Computed values

According to r²SCAN+SOC, Na2AgAuSe2 (P-6m2) has an atomic volume of 22.7 A^3/atom. At the r²SCAN+rVV10 level, V2Ru3Zn (P4/mmm) shows an atomic volume of 13.2 A^3/atom. At the PET-OMat-S (machine-learned potential) level, zinc(II) selenide (R3m) ((0001)-plane biaxial strain: -2%) shows an atomic volume of 23.0 A^3/atom. In the lab, unstrained ZnSe (F-43m) shows a volume of 22.55 Å³/atom (diffraction). According to HSE06, HfTi2Zn (P4/mmm) has an atomic volume of 17.8 A^3/atom. According to r²SCAN+rVV10, SnGe7C4 (P3m1) has an atomic volume of 15.8 A^3/atom. According to r²SCAN, ZrTiGe2Si2 (C2) has an atomic volume of 16.2 A^3/atom. At the PET-OMat-S (machine-learned potential) level, CoNiGe2Si2 (R-3m) shows an atomic volume of 14.1 A^3/atom. According to LDA, strontia (P63/mmc) has an atomic volume of 15.9 A^3/atom. As measured, SrO (Fm-3m) has a volume of 17.18 Å³/atom (diffraction). At the r²SCAN level, BaRaCaSeO6 (F-43m) shows an atomic volume of 14.1 A^3/atom. At the r²SCAN+rVV10 level, Zr4NiGe (I422) shows an atomic volume of 19.1 A^3/atom. According to GGA-PBEsol, cubic indium(III) nitride has an atomic volume of 15.5 A^3/atom. When InN (P63mc) is measured, the volume is 15.39 Å³/atom (diffraction). At the r²SCAN-L level, WRu2Ni (P4/mmm) ([001] axis strained uniaxially by -1%) shows an atomic volume of 13.5 A^3/atom. At the GGA-PBEsol level, silicon dioxide (C2221) shows an atomic volume of 15.3 A^3/atom. In the lab, SiO2 (C2221) shows a volume of 15.08 Å³/atom (diffraction). At the r²SCAN+rVV10 level, fluorite-type cobalt disilicide ((110)-plane biaxial strain: +1%) shows an atomic volume of 12.6 A^3/atom. In experiments on unstrained CoSi2 (Fm-3m), the volume is 12.87 Å³/atom (diffraction). At the PET-OMAD-S (machine-learned potential) level, Ca6Mg3Ag2Au (Cmmm) shows an atomic volume of 26.7 A^3/atom. At the r²SCAN+rVV10 level, ZrCo2As2 (I4/mmm) shows an atomic volume of 14.4 A^3/atom. At the PET-MAD-S 1.6+D3(BJ) (machine-learned potential) level, mercurous nitrite (P21/c) shows an atomic volume of 16.9 A^3/atom. According to HSE06, MnCo5As (P4/mmm) (remark: doubtful) has an atomic volume of 13.6 A^3/atom. According to r²SCAN0, BeMgGeTe4 (I-4) has an atomic volume of 30.1 A^3/atom. According to HSE06, Hf4InAl (P-6m2) has an atomic volume of 20.9 A^3/atom. According to HSE06, BeHgCdSe3 (Imm2) has an atomic volume of 24.6 A^3/atom. According to WC, MgZn2O3 (I4/mmm) ((001)-plane biaxial strain: +2.25%) has an atomic volume of 9.9 A^3/atom. According to GGA-PBEsol, Ca2PtO4 (Cmmm) has an atomic volume of 14.3 A^3/atom. According to BEEF-vdW, hexagonal Sb2Te (P-3m1) ((0001)-plane biaxial strain: +1%) has an atomic volume of 34.4 A^3/atom.